Calculated properties

IrPt4 (I4/m), +2% uniaxial strain along [110]
functional: HSE
calculated band gap: 0.0 eV

monoclinic Mg2C3 (C2/m, No. 12)
functional: HSE
calculated band gap: 2.4 eV

monoclinic Cd2HfO4 (C2/m, No. 12)
functional: r²SCAN
calculated band gap: 2.3 eV

SrNbO3 (R-3c)
functional: WC
calculated band gap: 0.0 eV

orthorhombic Ni2Te (Cmcm, No. 63), +1.5% biaxial strain in the (010) plane
functional: PBEsol+DMFT
calculated band gap: 0.0 eV

monoclinic Cu2HgSnSe3Te (Cm, No. 8), -1% biaxial strain in the (010) plane
functional: HSE
remark: doubtful
calculated band gap: 0.3 eV

monoclinic RbTlTeSe4 (Cm, No. 8), on the lattice of KTlTeSe4
functional: HSE
calculated band gap: 1.3 eV

DyRuSi3 (I4mm)
functional: r²SCAN
calculated band gap: 0.0 eV

rhombohedral perovskite KNbO3
functional: HSE
calculated band gap: 3.9 eV

rhombohedral GaAl3BAs5 (R3m, No. 160), +1.5% biaxial strain in the (0001) plane, other dimensions held
functional: HSE
calculated band gap: 0.8 eV

ZrCoZn (Cmcm), -0.8% uniaxial strain along [001]
functional: HSE
calculated band gap: 0.0 eV

InGa4Sb5 (R3m), at 6 GPa
functional: HSE12s
calculated band gap: 0.9 eV

orthorhombic CaGaSi (Pmmm, No. 47), on the lattice of SrGaSi
functional: r²SCAN
calculated band gap: 0.0 eV
lab value: unstrained CaGaSi (phase not stated): band gap = 0 eV (a metal, no gap)

hexagonal CaHOBr (P63mc, No. 186)
functional: rMGGAC
calculated band gap: 5.6 eV

trigonal Lu3N2 (P-3m1, No. 164)
functional: HSEsol+SOC
calculated band gap: 0.0 eV

trigonal GaAl2N3 (P-3m1, No. 164), at 4 GPa
functional: r²SCAN
calculated band gap: 3.7 eV
lab value: GaAl2N3 (alloy, P63mc): band gap = 4.87 eV (film, optical transmittance and reflectance)

rhombohedral CsLaTl2I6 (R3, No. 146), on the lattice of RbLaTl2I6
functional: r²SCAN
calculated band gap: 3.0 eV

monoclinic AgInSe2O8 (C2/m, No. 12)
functional: HSE
calculated band gap: 2.8 eV

PbS2 (I4/mcm), +1.2% uniaxial strain along [100]
functional: HSE
calculated band gap: 0.5 eV

tetragonal Sn2GeSi (P-4m2, No. 115), at 2 GPa
functional: TASK
calculated band gap: 0.6 eV

tetragonal PtAgCu6 (P4/mmm, No. 123)
functional: GGA-PBEsol
calculated band gap: 0.0 eV

RbK3SeSO6 (P3m1)
functional: PBE0-1/3
calculated band gap: 7.2 eV

trigonal BaBeSbH (P3m1, No. 156)
functional: HSE
calculated band gap: 1.9 eV

anti-B-sesquioxide-type Mg3N2 (C2/m)
functional: HSE
calculated band gap: 2.7 eV
lab value: Mg3N2 (anti-bixbyite, Ia-3): band gap = 2.8 eV